DFT results

| formula | space group | case | functional | remark | result | measured |
|---|---|---|---|---|---|---|
| YLu₂TaO₇ | Cmcm, no. 63 | - | DFT (PBEsol) | - | theoretical smallest direct gap 3.182 eV | - |
| Cr3Fe2Ni2 | Imm2 | at 15 GPa | DFT (PBEsol) | doubtful | total magnetic moment per atom 0.2 μB/atom | - |
| ScB₆As₇ | R3, no. 146 | - | PET-OMat-S (machine-learned potential) | - | formation energy from the elements 0.1 eV atom⁻¹ | - |
| Cs3NbO8 | I-42m | - | MACE-MPA-0 (machine-learned potential) | without LO-TO splitting | maximum zone-center phonon frequency (no LO-TO splitting) 818 cm-1 | highest zone-centre phonon = 835 cm⁻¹ (powder, room-temperature Raman) |
| Ga₂CrTeO₈ | Cmmm, no. 65 | -1.2% biaxial strain in the (001) plane | HSE06 hybrid DFT | - | total magnetic moment per atom 0.2 μB/atom | - |
| Mg₂Ge₂NSb₃ | C2, no. 5 | - | HSE06 hybrid DFT | - | theoretical band gap E_g 0.4 eV | - |
| rock-salt NbC | Fm-3m | -0.8% biaxial strain in the (110) plane | DFT-LDA | - | DOS within ~0.2 eV of E_F 0.365 states/eV per atom; average Fermi velocity 8.047 10⁵ m/s | - |
| La₄Bi₃Te | P2/c, no. 13 | - | r2SCAN+SOC | doubtful: it includes the strain energy of another functional's geometry | formation energy from the elements -1.5 eV atom⁻¹ | - |
| TaMo₃Ni₂Co₂ | Fmm2, no. 42 | - | r2SCAN+rVV10 | doubtful: it includes the strain energy of another functional's geometry | formation energy from the elements 0.0 eV atom⁻¹ | - |
| lead indium niobate | Fm3̄m, no. 225 | - | DFT-LDA | - | electron band mass 0.27 m_0 | - |
| NaNCO | R3m, no. 160 | -2.4% biaxial strain in the (0001) plane | SevenNet-0 (machine-learned potential) | - | cell volume per atom 14 Å^3/atom | unstrained NaNCO (R3m): volume = 13.93 Å³/atom (diffraction) |
| C7H6ClNO2 | P-1 | at 1.5 GPa | r2SCAN meta-GGA | doubtful | directional harmonic mean hole mass ⟨1/m_h*⟩⁻¹ 3.409 m_0 | - |
| sodium monouranate | Pbam, no. 55 | +4.5% shear strain between [010] and [100] | HSE06 hybrid DFT | - | theoretical smallest direct gap 3.889 eV; directional harmonic mean hole mass ⟨1/m_h*⟩⁻¹ 3.225 m_0 | - |
| Pb₂AuCuS₂F₂ | P4̄m2, no. 115 | - | DFT (PBEsol) | - | formation energy from the elements -1.0 eV atom⁻¹ | - |
| SrRh2SiGe | P4/nmm | - | HSE06 hybrid DFT | - | Debye temperature (elastic) 312.8 K | - |
| C16H24Br4CuN2 | C2 | - | HSE06+D3 | - | theoretical band gap E_g 2.3 eV | - |
| bcc antimony | - | at 2 GPa | r2SCAN+SOC | - | cell volume per atom 26 Å^3/atom | Sb (R-3m) at ambient pressure: volume = 30.21 Å³/atom (299 K, diffraction) |
| YbRuS₃ | Pnma, no. 62 | - | HSE06 hybrid DFT | - | theoretical band gap E_g 0.0 eV | - |
| Cd₂Hg₃ZnSe₆ | Cm, no. 8 | at 4 GPa | HSE06 hybrid DFT | - | cell length a 15.61 angstrom; b-axis lattice constant 4.199 angstrom; length of lattice vector c 10.05 angstrom; crystal density 7.145 g/cm³; average nearest-neighbour interatomic distance 2.548 angstrom; Se-site bond length averaged over the 4 nearest neighbours 2.583 angstrom | - |
| CdSn5O6 | - | sheet, +0.8% biaxial strain in its plane | r2SCAN meta-GGA | - | average nearest-neighbour interatomic distance 2.166 angstrom; thickness between the outermost atoms 2.346 angstrom; shortest Cd–neighbor distance in the first coordination shell 2.185 angstrom; maximum distance from Cd to its first-shell neighbors 2.215 angstrom | - |
| MgCdHg₂Se₄ | P3m1, no. 156 | P3m1 order with 30% unlike pairs | WC | doubtful: it includes the strain energy of another functional's geometry | formation energy from the elements -0.5 eV atom⁻¹ | - |
| Fe2BC3 | Fmm2 | on the lattice of Ru2BC3 | DFT (PBEsol) | - | total magnetic moment per atom 0.8 μB/atom | - |
| CuAgCdSiSe₂Te₂ | C2, no. 5 | - | HLE16 | - | electron band mass 0.17 m_0 | - |
| MgZnSe2 | P-6m2 | +2% uniaxial strain along [0001] | DFT (PBEsol) | - | cell volume per atom 23 Å^3/atom | - |